Computed values

Crystal & Symmetry & System & Theory & Remark & Result & expt. \\
\hline
SiC: 4H-SiC with 2 C added and 1 Si removed, structure 8dca1e & - & - & r²SCAN & - & energy from the start -0.91 eV & - \\
AlSb with 10^20.4 beryllium dopant atoms per cubic centimetre, synthesized at 850 °C with the anion share set to 1 & - & - & r2SCAN & - & log10 of the holes per cm³ 20.39; acceptor level 0.0293 eV; supersaturation 0.0583 eV & - \\
BiCuO$_2$ & P2$_1$/m, No. 11 & H at an interstitial site & r2SCAN+rVV10, against HSE06's band edges & - & defect's deepest level, from the nearer band edge 0.26 eV; defect's donor level, below the conduction-band bottom 0.26 eV; interstitial hydrogen's acceptor level above the valence-band top 1.57 eV & - \\
BaNiGe(101) & Pnma, No. 62 & spin polarization neglected & r²SCAN & - & work function 2.16 eV & - \\
Si: silicon with 2 Si removed, in charge state +1, structure e26807 & - & - & PBEsol & - & energy from the start -1.27 eV & - \\
Sr incorporated in a 10-nanometer Ga$_{17}$In$_{19}$N$_{36}$ film & - & - & HSE06 with charge correction, with the valence edge from PBE+U shifted to HSE06 & - & level above the valence edge 0.8052 eV & - \\
LiAgO$_2$(100) & I4$_1$22, No. 98 & - & r2SCAN+rVV10 & - & surface energy 1.29 J/m2 & - \\
Gd$_2$RuPd & Fm-3m, No. 225 & - & r²SCAN & - & density 10.39 g/cm³; energy above competing phases 48 meV/atom; cohesive energy 5.15 eV/atom; states at Fermi level 0.48 per eV per atom & - \\
Co5Ir3P4 & P-42m & - & PBE & - & calculated band gap 0.00 eV & - \\
Ba2PrNbO6 & R-3 & - & r²SCAN & 4f levels left out & calculated band gap 3.62 eV & - \\
LaAgSi(101) & I4$_1$md, No. 109 & - & r2SCAN+rVV10 & - & surface energy 1.38 J/m2 & - \\
RbAcRh4As4 & P4/mmm & - & r2SCAN+rVV10 & - & volume 21.1 Å³/atom & - \\
MgTa2O6 & P42/mnm & - & r²SCAN & - & volume 11.4 Å³/atom & volume = 11.38 Å³/atom (diffraction) \\
RbFeO$_2$ & Fd-3m, No. 227 & - & r2SCAN+U & - & density 3.78 g/cm³; energy above competing phases 90 meV/atom & - \\
MoS2: monolayer MoS2 with 3 H added and 1 S removed, structure 5e11c7 & - & - & PBEsol & - & energy from the start 0.43 eV & - \\
Cd(pyrazine)2GeF6 & - & - & r2SCAN-D4 geometry with van der Waals radii & - & free diameter at the neck 4.16 Å & - \\
LaCu$_2$Sn$_2$ & P4/nmm, No. 129 & - & r²SCAN & - & energy of formation -0.50 eV/atom & - \\
Pb$_2$Ti$_7$SnO$_{20}$ & Cmm2, No. 35 & - & HSE06 & - & calculated least direct gap 2.52 eV & - \\
VCu$_6$Sb & P4/mmm, No. 123 & - & the learned potential PET-OMATPES, at its own relaxed structure and not DFT's & - & volume in a learned potential, at its own relaxed structure 13.00 Å³ per atom; formation energy in a learned potential, at its own relaxed structures 0.029 eV per atom; energy above rivals in a learned potential, at its own relaxed structures 82 meV per atom & - \\
Y$_4$C$_2$PI & R-3m, No. 166 & - & r2SCAN+rVV10 & - & net moment 0.00 μB/atom & - \\
MgH$_2$F$_4$(110) & Pnnm, No. 58 & - & r2SCAN+rVV10 & - & ionization energy 10.28 eV & - \\
LaScAu(101) & Pnma, No. 62 & - & r²SCAN & - & work function 2.72 eV & - \\
Th$_2$Rh$_2$Pb & Cmmm, No. 65 & - & r²SCAN & - & volume 24.3 Å³/atom & - \\
SrAuSi & I-4m2, No. 119 & - & r²SCAN & - & calculated band gap 0.00 eV & - \\
Rh$_8$PtAu & P4/mmm, No. 123 & - & r²SCAN & - & net moment 0.00 μB/atom & - \\
Ba4Ac2Al9H & C2 & no spin & r²SCAN & - & volume 26.8 Å³/atom & - \\
CdAlBSe$_4$ & I-4, No. 82 & - & r2SCAN+rVV10 & - & energy of formation -0.62 eV/atom & - \\
Rb$_4$GeO$_4$ & C2/c, No. 15 & - & r²SCAN & - & energy of formation -1.76 eV/atom & - \\
three-coordinated O vacancy next to Zr and Al dopants in the polar phase of HfO$_2$ (Δμ(O) = −4.4 eV) & - & - & r2SCAN (Freysoldt) & Fermi level 2 eV below the conduction edge & formation energy 2.57 eV & - \\
Pt2InSn2 & P-3m1 & - & r²SCAN & - & density 11.46 g/cm³; energy above competing phases 156 meV/atom; cohesive energy 4.48 eV/atom; states at Fermi level 0.33 per eV per atom & - \\
MgRh$_2$Ge & I4/mmm, No. 139 & - & r²SCAN & - & volume 13.9 Å³/atom & - \\
Cd-MOF-74 with Ni substituted at 3 of the six metal sites and H on the linker rings & - & - & the DFT code (rVV10) & - & binding of PH3 88.3 kJ/mol; density 1.31 g/cm³; largest sphere that fits 11.6 Å; largest sphere that passes 11 Å & - \\